DFT results

When La2NiMnO6 (P21/c) (pH: 7) is calculated with a Pourbaix diagram (r2SCAN+U, with tabulated energies of ions and oxides), the driving force to decompose in water at pH 7 and 1.23 V is 0.09 eV per atom, the share of its atoms other than O and H that dissolve or leave as gas at pH 7 and 1.23 V is 50 % and the volume of the solids with oxygen that it turns into at pH 7 and 1.23 V, over its own is 0.4.